First-principles data

Crystal  Symmetry  Case  Method  Remark  Result  observed
KCs$_{5}$Sb$_{2}$  P-6m2  cell parameters taken from Cs$_{5}$KBi$_{2}$  HSE  -  computed energy band gap 0.47 eV  -
Sn2PtS6  P-3m1  -  LDA  -  CBM effective mass 0.43 m₀  -
Nd2CuO4  I4/mmm  at 4.5 GPa  r2SCAN-L  -  N(E) within ~0.2 eV of E$_{F}$ 0.777 states/eV per atom; spin polarization P close to the Fermi level 89.33 %; largest on-site spin moment 2.685 μB  Nd2CuO4 (I4/mmm): ordered moment 1.3 μB (for Nd, roughly, at 0.4 K, by neutron scattering, on a single crystal)
In$_{2}$TeSe  Fmmm  -1.5% isotropic strain within the (010) plane  r²SCAN  -  unit-cell parameter a 6.943 Å; length of lattice vector b 11.70 Å; c lattice constant 12.03 Å; density ρ 5.931 g/cc; mean NN distance 2.883 Å; shortest center-to-vertex distance in the Se coordination polyhedron 2.622 Å  -
ZrTiVN4  Cmc21  -  r2SCAN+SOC  -  average volume per atom 10.1 Å3/atom  -
CaSb$_{2}$O$_{4}$  I4/mmm  cell parameters taken from CaIn$_{2}$O$_{4}$  SCAN  doubtful  hole conductivity effective mass (directional harmonic mean) 1.903 m₀  -
infinite-layer CuSrO$_{2}$  -  under uniaxial strain of -1.5% in the [001] direction  rMS-RPBEl  -  computed energy band gap 0.00 eV  unstrained CuSrO2 (phase not stated): optical gap 1.8 eV
Zr2TiHfS8  P-3m1  -  r2SCAN+rVV10  -  average volume per atom 21.8 Å3/atom  -
Al$_{2}$ScY$_{5}$O$_{2}$  Amm2  -  HSE  -  N(E) within ~0.2 eV of E$_{F}$ 0.569 states/eV per atom  -
SnAu$_{2}$Sb  P4/mmm  -  MS-PBEl  doubtful: it includes the strain energy of another functional's geometry  configurational energy (R-3m ordering taken as zero) 3.470 meV per atom  -
AlWTiC  P-6m2  +1% strain along the [1-100] axis, no transverse cell relaxation  r²SCAN  -  N(E) within ~0.2 eV of E$_{F}$ 0.546 states/eV per atom; E$_{strain}$ 1.338 meV per atom; uniaxial stress σ (positive in tension) 3.342 GPa  -
Ga$_{4}$Ni$_{4}$Ru$_{3}$FeMn$_{4}$  P-43m  under uniaxial strain of +0.75% in the [111] direction  PBEsol+DMFT  -  largest long-lived d-shell local moment in the paramagnetic state 3.369 μB; maximum instantaneous local moment of a d shell 3.571 μB  -